Simulation summary

Crystal; Symmetry; Case; Functional; Remark; Result; expt.
tetragonal BeZnS2; P-4m2, tetragonal; [100] axis strained uniaxially by -2.4%; LDA; -; "mh* (harmonic average over directions) 0.424 mₑ; strain energy Es 4.061 meV atom⁻¹; tension-positive uniaxial stress -3.298 GPa"; -
trigonal lead metaantimonate; P-31m, trigonal; -; WC; -; calculated energy band gap 1.9 eV; band gap 3.54 eV (powder, UV-vis diffuse reflectance)
antifluorite lithium oxide; -; pressurized to 8 GPa; PBEsol; -; "unit cell dimension a 4.463 Å; density ρ 2.232 g/cm3; nearest-neighbor distance averaged over all atoms 1.933 Å; shortest Li nearest-neighbour distance 1.933 Å; distance from Li to its farthest first-shell neighbor 1.933 Å; relative change in volume ΔV/V0 -7.780 %"; "Li2O (CaF2 type, Fm-3m) at ambient pressure: density 2.013 g/cm³; Li2O (antifluorite, Fm-3m) at ambient pressure: a = 4.619 Å"
rocksalt lithium bromide; Fm-3m, cubic; pressurized to 5 GPa; GW (G₀W₀@PBE); -; calculated energy band gap 7.7 eV; LiBr (rock salt, Fm-3m) at ambient pressure: band gap 7.6 eV (mostly low-temperature values)
NaCl-type lithium hydride; -; pressurized to 5 GPa; PBEsol; -; "unit cell dimension a 3.830 Å; density ρ 0.939 g/cm3; nearest-neighbor distance averaged over all atoms 1.915 Å; shortest H nearest-neighbour distance 1.915 Å; distance from H to its farthest first-shell neighbor 1.915 Å; relative change in volume ΔV/V0 -10.38 %"; LiH (Fm-3m) at ambient pressure: a = 4.1 Å, density 0.78 g/cm³ (relative density)
zinc-blende CdTe; F-43m; +0.8% uniaxial strain along [110]; Stillinger-Weber (force field); -; atomic volume 35 Å3/atom; unstrained CdTe (F-43m): volume 34.01 Å³/atom (diffraction)
TaWMoP3; P3m1; -; SevenNet-0 (machine-learned potential); without LO-TO splitting; highest Γ-point phonon frequency 384 cm^-1; -
rock-salt CaTe; Fm-3m; -3% biaxial strain in the (111) plane; PBE+rVV10L; -; atomic volume 31 Å3/atom; unstrained CaTe (Fm-3m): volume 31.93 Å³/atom (diffraction)
rhombohedral zinc germanium nitride; R-3m, rhombohedral; under biaxial strain of -1.2% in the (0001) plane; PBE0@PBE; -; calculated smallest valence-to-conduction band gap at the same k-point 3.013 eV; unstrained ZnGeN2 (Pna21): band gap 3.2 eV (powder, diffuse reflectance at room temperature)
trigonal AlCu; P3m1, trigonal; -; LDA; -; atomic volume 13 Å3/atom; AlCu (C2/m): volume 14.03 Å³/atom (diffraction)
cubic CsK3Br4; Pm-3m, cubic; -; LAK; doubtful: it includes the strain energy of another functional's geometry; E_f -2.1 eV atom⁻¹; -
rock-salt ZrC; Fm-3m; +3% uniaxial strain along [110], other dimensions held; r2SCAN; -; calculated energy band gap 0.0 eV; -
L10 AuCu; P4/mmm, tetragonal; -; EAM (force field); -; atomic volume 14 Å3/atom; volume 14.39 Å³/atom (diffraction)
2H-aluminum nitride; -; pressurized to 4.5 GPa; optB88-vdW; -; atomic volume 10 Å3/atom; AlN (P63mc) at ambient pressure: volume 10.43 Å³/atom (diffraction)
cubic Li2CuSb; F-43m, cubic; [111] axis strained uniaxially by +1%; PET-OMat-S (machine-learned potential); -; "κl,avg (300 K) 2.396 W/mK; lattice thermal conductivity κ⊥ (normal to c) at room temperature 2.449 W/mK; lattice thermal conductivity parallel to c (300 K) 2.289 W/mK; average κL at room temperature (isotopically pure) 2.408 W/mK"; -
trigonal SnSi3; P3m1, trigonal; -; PBEsol; -; atomic volume 23 Å3/atom; -